Computed values

MACE-MPA-0 (machine-learned potential) run on Ti4Ag3AuCd8 (I4/mmm) finished: lowest optical phonon at the zone centre (negative if imaginary) = 46.22 cm⁻¹
r2SCAN+D3(BJ) run on trigonal HfTi4Te10 (P-3m1) finished: density of states within about 0.4 eV of the Fermi level = 0.442 states/eV per atom
optB88-vdW run on dry ice (carbon dioxide) finished: bulk modulus = 13 GPa [measured: bulk modulus = 8 GPa (from measured speeds of sound)]
r2SCAN meta-GGA run on monoclinic Cd2Hg2Se3S (Pm) finished: formation energy = -0.48 eV/atom
HSE06 hybrid DFT run on rhombohedral CdCrF6 (R-3), at the lattice parameters of CdMoF6 finished: magnetic moment = 0.25 μB/atom
HSE06 hybrid DFT run on trigonal SnZrMoS6 (P3m1) finished: density of states within about 0.2 eV of the Fermi level = 0.167 states/eV per atom
GGA-PBEsol run on trigonal LaScAl2O6 (P-3m1), uniaxial [11-20] strain of +1.5%, laterally clamped finished: calculated smallest direct gap = 3.846 eV
GGA-PBEsol run on tetragonal ZrPd2Ge3 (I4/mmm) finished: formation energy = -0.50 eV/atom
TM run on tetragonal AgAu2InSn2 (P-4m2) finished: formation energy = -0.11 eV/atom
MACE-MPA-0 (machine-learned potential) run on Co4Pt5Cu (P4/mmm) finished: shear modulus (Hill average) = 99.90 GPa, Young's modulus (Hill average) = 261.0 GPa, elastic constant C11 = 404.1 GPa, elastic constant C12 = 107.7 GPa, elastic constant C13 = 178.0 GPa, elastic constant C33 = 290.1 GPa
r2SCAN meta-GGA run on rhombohedral Ni4In2Sn (R-3m) finished: density of states within about 0.2 eV of the Fermi level = 0.769 states/eV per atom
MACE-MPA-0 (machine-learned potential) run on trigonal Ir2AgCuAl6 (P3m1) (remark: without LO-TO splitting) finished: highest zone-center phonon = 363 cm-1